Simulation summary

crystal; space group; measured; theory; result
Ga7Al2; P-31m; -; r²SCAN; heat of formation 0.13 eV/atom
C4H13GaN2; No. 2; -; HSE06; computed bandgap 5.45 eV
Y3AuZn3 intermetallic; No. 44; -; r²SCAN; "net magnetization 0.059 T; degree of spin polarisation at the Fermi energy 17 %"
SiO2; No. 230; "SiO2 (P3221): optical gap 9.65 eV (low-loss EELS onset); SiO2 (P42/mnm): optical gap 8.75 eV (single crystal, 290 K, optical absorption threshold)"; HSE06; "computed Eg^dir 7.61 eV; computed band gap with SOC 7.59 eV"